Simulation summary

Crystal; Symmetry; System; Method; Remark; Result; experiment
cubic RbPbBr3; Pm-3m; on the lattice of CsPbBr3; PBEsol; -; mean electron effective mass 0.19 m_e; -
NbO₄Ti; #119; +3.6% biaxial strain parallel to (001); LAK; -; net magnetic moment 0.13 μB/atom; -
Rb2ZnSeSO6; R-3m; -; r2SCAN; -; "density 4.363 g/cm³; mean distance to the nearest neighbour 1.916 Å; lattice constant a 5.493 Å; lattice constant c 38.75 Å; mean distance from the Zn site to its 6 nearest neighbours 2.170 Å"; -
spinel Hf₃N₄; -; -; GLLB-SC; doubtful; hole mass (harmonic mean over directions) 0.877 m_e; -
ZrMn4Al8; I4/mmm; at 6 GPa; PBEsol; -; volume 13.4 Å³/atom; -
Co₂NiSi₆; #164; shear strain of +3.6% between the [11̄00] and [112̄0] directions; PBE; -; "density of states within about 0.2 eV of the Fermi level 0.238 states/eV per atom; energy relative to the unstrained cell 3.962 meV/atom; shear stress 2.811 GPa"; -
Co₇Er₄Ga₆; #229; -; PBE; -; volume 15.9 Å³/atom; -
Pt; #225; -; PBEsol; -; volume 15.1 Å³/atom; volume 15.08 Å³/atom (diffraction)
BaLi2Se2; I4/mmm; -; WC; -; "elastic constant C13 24.52 GPa; elastic constant C33 74.46 GPa; elastic constant C44 22.04 GPa; Poisson's ratio (Hill average) 0.247; longitudinal speed of sound in a polycrystal 4.108 km/s; transverse speed of sound in a polycrystal 2.380 km/s"; -
bcc Fe; #229; -; PBEsol; -; volume 10.8 Å³/atom; volume 11.78 Å³/atom (298 K, diffraction)
SiGe; Pmma; -1% biaxial strain in the (001) plane; Tersoff (force field); -; volume 21.0 Å³/atom; -
ordered In₀.₅Ga₀.₅Se; #160; uniaxial [11̄00] strain of +4.5%; r2SCAN+D3(BJ); -; mean transverse strain -1.094 %; -
L10 NiZn; -; -; MACE-MPA-0 (machine-learned potential); -; volume 12.1 Å³/atom; volume 12.19 Å³/atom (diffraction)
TiV2NbO8; C2/m; +2.4% biaxial strain in the (010) plane, other dimensions held; MACE-MPA-0 (machine-learned potential); -; "energy relative to the unstrained cell 13.45 meV/atom; mean in-plane stress, positive in tension 7.653 GPa"; -
Si₅Sn; #157; -; PET-OMat-S (machine-learned potential); -; elastic constant C44 41.28 GPa; -
MoS₁₀Sn₄; #164; P = 6 GPa; rVV10; -; change in volume -10.82 %; -
Be10ZnCdO12; P1; -; MACE-MPA-0 (machine-learned potential); -; volume 8.2 Å³/atom; -
ScNbO4; P-4m2; -; PBE; -; volume 10.9 Å³/atom; -
BiCuOSe; #129; P = 8 GPa; PET-OMat-S+D3(BJ) (machine-learned potential); without LO-TO splitting; highest zone-center phonon frequency 467 cm-1; -
ordered Si₀.₁₂₅Ge₀.₈₇₅; #38; shear strain of +2.4% between the [100] and [010] directions; GFN1-xTB (tight binding); -; "energy relative to the unstrained cell 1.205 meV/atom; shear stress 0.669 GPa"; -
AlAs₂GaIn₂P₂; #25; shear strain of +1.5% between the [100] and [010] directions; PET-OMat-S (machine-learned potential); -; "energy relative to the unstrained cell 0.427 meV/atom; shear stress 0.349 GPa"; -
Cu2CdPbTe4; I-42m; -; PBE; -; density of states within about 0.2 eV of the Fermi level 0.309 states/eV per atom; -
ordered Cd₀.₅Zn₀.₅F₂; -; 2D form, εxx = +3.6%, other strain components zero, x ∥ shortest lattice vector; HSE06@PBE; -; calculated smallest direct gap 6.313 eV; -
vacancy-ordered double perovskite Cs2TeCl6; Fm-3m; -0.8% uniaxial strain along [110]; PBE; -; "energy relative to the unstrained cell 0.304 meV/atom; uniaxial stress, positive in tension -0.102 GPa"; -